DFT results

AlPd₃ (space group I4/mcm), Sn_{Al}, 1 in every 8 substituted | TM (remark: doubtful: it includes the strain energy of another functional's geometry) | substitution energy 0.33 eV
ErPd2Sn (space group Fm-3m) | OFR2 | density of states within about 0.2 eV of the Fermi level 2.183 states/eV per atom | mean Fermi velocity 1.433 10⁵ m/s | spin polarisation near the Fermi level -79.56 % | largest spin moment on one atom 2.695 μB; vs measured: ordered moment 5.7 μB (for Er, rare-earth Mössbauer spectroscopy)
Sn₄Sr₃Sb (space group I4/mcm), Ba_{Sr} (11-fold site), 1 in every 12 substituted | r2SCAN+SOC | density of states within about 0.4 eV of the Fermi level 0.446 states/eV per atom
ordered MoS₁.₅Te₀.₅ (space group C2/m), 2D form, 3-layer slab | r2SCAN+D3(BJ) | hole mass (harmonic mean over directions) 0.797 m_e
GaRh₆V (space group P4/mmm), neutral v_{Rh} (next to 8 Rh and 4 V), calculated in a cell of 32 atoms | r2SCAN+SOC | density of states within about 0.4 eV of the Fermi level 0.865 states/eV per atom
RbSnCl3 (space group R-3), neutral Sn-on-Cl antisite, 30-atom cell | DD-RSH-CAM | theoretical gap between filled and empty levels 2.541 eV | net spin moment of the cell 1 μB | largest spin moment on one atom 0.321 μB
SbAuF₆ (space group P1̄) | HSE06 | theoretical widest gap near the Fermi level 2.890 eV | theoretical gap between filled and empty levels 2.890 eV
Sn₄Rh₅CoSc₄ (space group Pm) | PBEsol | theoretical band gap 0.00 eV
W₃PN₂ (space group R32) | PBEsol | density of states within about 0.4 eV of the Fermi level 0.547 states/eV per atom | shear modulus (Hill average) 52.81 GPa | Young's modulus (Hill average) 148.8 GPa | highest zone-centre vibration of the computed cell 518.0 cm⁻¹ | Poisson's ratio (Hill average) 0.409 | longitudinal speed of sound in a polycrystal 4.889 km/s
BaPtIn3 (space group I4mm), (100) surface, 7.1 Å film | r2SCAN (remark: doubtful) | density of states within about 0.2 eV of the Fermi level 0.581 states/eV per atom
PtTi (space group Pnma) | PET-OMAD-S (machine-learned potential) | volume 15.2 Å³ per atom; vs measured: PtTi (Pm-3m): volume 16.26 Å³/atom (diffraction)
CaGa4O7 (space group C2/c), Se substituting for O (site 1 of 4), 1 in 14 | DD-r2SCANH | theoretical widest gap near the Fermi level 4.169 eV | theoretical gap between filled and empty levels 4.169 eV
SrGeF₆ (space group R3̄), neutral V_{F}, calculated in a cell of 32 atoms | vdW-DF2 | net spin moment of the cell 1 μB | largest spin moment on one atom 0.497 μB
BiAg₃Se₄ (space group Pmn2₁) | HSE06 | density of states within about 0.4 eV of the Fermi level 0.219 states/eV per atom
AuBaO₂ (space group C2/m) | PBEsol | density of states within about 0.4 eV of the Fermi level 1.075 states/eV per atom
B1 PbSe, P_{Pb}, 1 in every 16 substituted | PBEsol | substitution energy 2.23 eV
GaPt₂Sc₂, thin film exposing the (100) face, slab thickness of about 8 Å, surface indexed in the ordered cell | HSE12s+SOC | density of states within about 0.2 eV of the Fermi level 0.503 states/eV per atom
Al₃In₄P₄As₃ (space group P1), neutral P_{In} (site 4 of 4), 28 atoms per supercell, pure elements as reference | MACE-MPA-0 (machine-learned potential) | formation energy 1.94 eV
ordered Cs₀.₅K₀.₅CaBi (space group P4mm) | r2SCAN | shear modulus (Hill average) 7.94 GPa | Young's modulus (Hill average) 20.66 GPa | elastic constant C11 36.32 GPa | elastic constant C12 4.70 GPa | elastic constant C13 11.94 GPa | elastic constant C33 26.12 GPa
Sr₅Si₄ (space group C2/m) | MACE-MPA-0 (machine-learned potential) | volume 29.4 Å³ per atom
Pt₂Si (space group P31m), vanadium-on-Pt substitution (4-fold site), 1 in every 18 substituted | PBEsol | density of states within about 0.4 eV of the Fermi level 0.318 states/eV per atom | spin polarisation near the Fermi level 10.52 % | net spin moment of the cell 2.128 μB | largest spin moment on one atom 1.399 μB
AlZnBaSi₂ (100) surface (space group I4̄m2), 6.7 Å slab | PBEsol | surface energy 0.80 J/m²
ordered Na₀.₇₅Li₀.₂₅BC (space group P6̄m2) | GAM | volume 9.2 Å³ per atom
breyite (CaSiO₃) (space group P1̄), Sr_{Ca} (site 1 of 3), 1 in every 6 substituted | LDA (remark: doubtful: it includes the strain energy of another functional's geometry) | substitution energy 0.34 eV
Sc4InBiO (space group P21/m), Ta substituting for Sc (site 1 of 3), 1 in 16 | PBEsol | density of states within about 0.4 eV of the Fermi level 0.752 states/eV per atom
Zr3TaW8 (space group P3m1) | PBEsol | longitudinal speed of sound in a polycrystal 4.870 km/s | transverse speed of sound in a polycrystal 2.428 km/s | elastic Debye temperature 310.2 K
Cu₈Co (space group Immm) | PBEsol | density of states within about 0.4 eV of the Fermi level 0.673 states/eV per atom | spin polarisation near the Fermi level -47.99 % | largest spin moment on one atom 1.075 μB
AlAuTi (110) surface (space group I4mm), 10.4 Å slab | rVV10+SOC (remark: doubtful: it includes the strain energy of another functional's geometry) | surface energy 1.58 J/m²
HfLu₄N₄ (space group I4/m) | PBEsol | volume 14.1 Å³ per atom
NbW2MoCo8 (space group P-4m2) | PBEsol+DMFT | largest lasting moment of a d shell in the paramagnet 0.359 μB | largest instantaneous moment of a d shell 1.793 μB
η-Ti₃N₂ (112̄0) surface (space group R3̄m), 7.5 Å slab | LDA (remark: doubtful: it includes the strain energy of another functional's geometry) | surface energy 3.05 J/m²
AlHg₂ZnSr₂ (space group P6̄m2) | SG4 | formation energy -0.37 eV per atom